Simulation summary

## GdCo2Si2 (I4/mmm)
PBE results
cell volume per atom: 14.9 A^3/atom

## LiTl2IrF6 (P-3m1)
r2SCAN results
cell volume per atom: 15.5 A^3/atom

## Ba3Ga2Al2O9 (C2)
r2SCAN results
cell volume per atom: 17.0 A^3/atom

## Ba5Ru2O9Br2 (P63/mmc)
r2SCAN+rVV10 results
cell volume per atom: 21.4 A^3/atom

## ThNCl (P4/nmm)
r2SCAN+rVV10 results
cell volume per atom: 19.2 A^3/atom

## SrZn(CN2)2 (I-42d)
r2SCAN results
cell volume per atom: 13.7 A^3/atom

## LaMn3Si2 (Imma)
PBE results
cell volume per atom: 15.7 A^3/atom

## CsLaTe2 (R-3m)
r2SCAN+rVV10 results
cell volume per atom: 42.9 A^3/atom

## Tl2ThOF4 (Amm2)
r2SCAN results
cell volume per atom: 19.4 A^3/atom

## RbBrCl4 (I4/mcm)
r2SCAN+rVV10 results
cell volume per atom: 31.4 A^3/atom

## olivine-type Na2ZnCl4
r2SCAN results
cell volume per atom: 25.0 A^3/atom

## TlVI4 (I41/a)
r2SCAN+U+rVV10 results
cell volume per atom: 41.0 A^3/atom

## Sr2SeI2 (Pnma)
r2SCAN+rVV10 results
cell volume per atom: 35.1 A^3/atom

## RbGdZnSe3 (Cmcm)
r2SCAN+rVV10 results
cell volume per atom: 28.4 A^3/atom

## Pd3Cd (I4/mmm), no spin
r2SCAN results
cell volume per atom: 15.9 A^3/atom

## Li2CO3 (P63/mcm)
r2SCAN0 results
cell volume per atom: 7.9 A^3/atom
expt.: Li2CO3 (C2/c): volume = 9.88 Å³/atom (diffraction)

## Ba3P14 (P-3)
r2SCAN+rVV10 results
cell volume per atom: 27.3 A^3/atom
expt.: Ba3P14 (P21/c): volume = 24.94 Å³/atom (diffraction)

## Cs2PdBr5 (I4mm)
HSEsol results
cell volume per atom: 37.0 A^3/atom

## NaAgF4 (I4/mcm)
r2SCAN+rVV10 results
cell volume per atom: 12.8 A^3/atom
expt.: volume = 13.50 Å³/atom (diffraction)

## RhBO3 (R-3c)
r2SCAN results
cell volume per atom: 9.0 A^3/atom

## IF3 (Pnma)
r2SCAN+D4 results
cell volume per atom: 16.8 A^3/atom

## Cu2FeRuS4 (I-42m)
r2SCAN results
cell volume per atom: 17.8 A^3/atom

## Rb2LiMoCl6 (R-3m)
r2SCAN+U+rVV10 results
cell volume per atom: 25.2 A^3/atom

## Na2HfSb2 (P-3m1), non-spin-polarized
r2SCAN+rVV10 results
cell volume per atom: 27.1 A^3/atom